rock-salt TmN: calculated and measured properties

### Lattice constant a
| source | value | notes |
|---|---|---|
| GGA-PBE | 4.826 Å | calculated |
| experiment | 4.81 Å | powder |

### Density
| source | value | notes |
|---|---|---|
| GGA-PBE | 10.81 g/cm³ | calculated |
| r2SCAN meta-GGA | 11.1 g/cm³ | calculated |
| r2SCAN+rVV10 | 11.15 g/cm³ | calculated |
| experiment | 10.84 g/cm³ | cubic, theoretical density |
| experiment | 10.78 g/cm³ | X-ray density |

### Formation energy
| source | value | notes |
|---|---|---|
| r2SCAN meta-GGA | -2.133 eV/atom | calculated |
| SevenNet-l3i5 (machine-learned potential) | -1.861 eV/atom | calculated |
| GGA-PBE | -1.797 eV/atom | calculated |
| r2SCAN+rVV10 | -2.192 eV/atom | calculated |
| experiment | -334 kJ/mol, or -1.73 eV/atom | formation enthalpy, rock salt |